Simulation summary

Pt5TlPb in P4/mmm by PET-MAD-S 1.6 (machine-learned potential) => atomic volume 18.5 Å3/atom
hcp iridium in P6_3/mmc, -1% biaxial strain in the (0001) plane by MEAM (force field) => atomic volume 14.0 Å3/atom [measured: unstrained Ir (Fm-3m): volume = 14.15 Å³/atom (diffraction)]
InGa2AlSb4 in R3m by PET-OMAD-S (machine-learned potential) => atomic volume 30.1 Å3/atom
TiCrC2 in R-3m, -1.5% biaxial strain in the (11-20) plane by PET-OMAD-S (machine-learned potential) => atomic volume 8.8 Å3/atom
KNaInHg in P4/nmm by PET-OMat-S (machine-learned potential) => atomic volume 32.9 Å3/atom
iron platinum in P-6m2 by MACE-MPA-0 (machine-learned potential) => atomic volume 14.2 Å3/atom [measured: FePt (P4/mmm): volume = 13.80 Å³/atom (diffraction)]
PdNi in P-6m2, -1.5% biaxial strain in the (10-10) plane by AM05 => atomic volume 12.5 Å3/atom
B1 lithium chloride, -2% biaxial strain in the (001) plane by CHGNet 0.3.0 (machine-learned potential) => atomic volume 16.9 Å3/atom [measured: unstrained LiCl (Fm-3m): volume = 17.00 Å³/atom (diffraction)]
FeCoSi4 in R-3m, -1.2% uniaxial strain along [1-100] by vdW-DF => atomic volume 13.5 Å3/atom
PbSiGe2 in P3m1 by GGA-PBE => atomic volume 27.3 Å3/atom
MgZnO2 in P3m1, at 15 GPa by r²SCAN => atomic volume 10.7 Å3/atom
CsNaH2O2 in Pm by GGA-PBEsol => atomic volume 18.0 Å3/atom
cubic K2ReBr6 in Fm-3m by GGA-PBE (remark: not the ground state) => atomic volume 33.5 Å3/atom [measured: volume = 31.65 Å³/atom (diffraction)]
Ti2NBr in P-6m2, +2% biaxial strain in the (0001) plane by GGA-PBE => atomic volume 14.2 Å3/atom
bismuth oxyselenide in I4/mmm by GGA-PBE => atomic volume 19.1 Å3/atom [measured: volume = 18.49 Å³/atom (diffraction)]
HgZnGa4S8 in C2, at 3 GPa by PET-OMAD-S (machine-learned potential) => atomic volume 19.8 Å3/atom
Pb2SnCd2S5 in R3m by PET-MAD-S 1.6 (machine-learned potential) => atomic volume 23.6 Å3/atom
GeSi2O6 in C222, at 3 GPa by GGA-PBEsol => atomic volume 14.3 Å3/atom
nickel by r²SCAN => atomic volume 10.5 Å3/atom [measured: volume = 10.94 Å³/atom (293 K, diffraction)]
Al4Se3S in P3m1 by PBE+D3(BJ) (remark: doubtful) => atomic volume 23.8 Å3/atom
rutile germania in P4_2/mnm, -1.6% uniaxial strain along [100] by rigid-ion Morse (force field) => atomic volume 9.3 Å3/atom [measured: unstrained GeO2 (P42/mnm): volume = 9.26 Å³/atom (diffraction)]
MnAu in Pm-3m by LDA (remark: not the ground state) => atomic volume 15.2 Å3/atom
SnGe in Imm2 by revPBE => atomic volume 31.5 Å3/atom
tungsten disilicide in Fm-3m by PET-OMat-S (machine-learned potential) => atomic volume 17.1 Å3/atom [measured: WSi2 (I4/mmm): volume = 13.48 Å³/atom (diffraction)]